DFT results

| Compound | Symmetry | Case | Functional | Remark | Result | experiment |
|---|---|---|---|---|---|---|
| SrZnIn2Sn | I4mm | - | r²SCAN | - | density of states within about 0.2 eV of the Fermi energy 0.237 states/eV per atom; ħω_p (directional average) 3.678 eV; ħω_p,ab 4.123 eV; Drude plasma frequency for light polarized along c 2.566 eV | - |
| PdRh2Pt | #119 | - | TM | - | density of states within about 0.2 eV of the Fermi energy 1.649 states/eV per atom; ⟨vF⟩ 3.214 10⁵ m/s | - |
| MgZn3STe3 | #160 | on the lattice of CdZn3STe3 | r2SCAN+D3(BJ)-ATM | - | lowest zone-centre optic mode frequency (negative when imaginary) 60.05 1/cm; average electronic part of the relative permittivity 6.626; n_avg (long-wavelength limit, mean over directions) 2.574 | - |
| ordered Si0.5Ge0.125Sn0.375 | #35 | - | SevenNet-0 (machine-learned potential) | - | average volume per atom 25.9 A^3/atom | - |
| Ba4AuGa | #123 | - | r²SCAN | - | ρph(300 K) in the ab plane 68.26 μΩ·cm; phonon-limited electrical resistivity ρc at 300 K 108.5 μΩ·cm; λep 0.586; electron mean free path at 300 K 3.231 nm | - |
| Au2In2BiSb | #160 | - | r2SCAN-L | - | average volume per atom 26.4 A^3/atom | - |
| ordered Ti1.5Hf0.5Cu | #123 | on the lattice of Sc3HfCu2 | GGA-PBEsol | - | total magnetic moment per atom 0.21 μB per atom | - |
| MnSnN2 | I-42d | on the lattice of ZnSnN2 | r²SCAN | - | mean NN distance 2.055 Å; mean Mn-site bond distance (CN = 4) 2.073 Å | - |
| InAl2P2N | #156 | - | GGA-PBEsol | - | elastic constant C44 37.12 GPa; VRH Poisson's ratio 0.299; HV (empirical estimate) 6.747 GPa; polycrystalline longitudinal elastic wave velocity vl 6.529 km/s; polycrystalline transverse sound velocity 3.499 km/s; θD from the mean sound velocity 439.4 K | - |
| monoclinic CaGe2O5 | - | -3% uniaxial strain along [010] | LDA | - | average volume per atom 10.8 A^3/atom | unstrained CaGe2O5 (P1): volume 11.28 Å³/atom (diffraction) |
| Cu3AsSe4 | #215 | at 1.5 GPa | LDA | - | density of states within about 0.2 eV of the Fermi energy 0.383 states/eV per atom | - |
| Sr2CdP2 | #36 | - | GGA-PBEsol | doubtful | ε(0) 16.5 | - |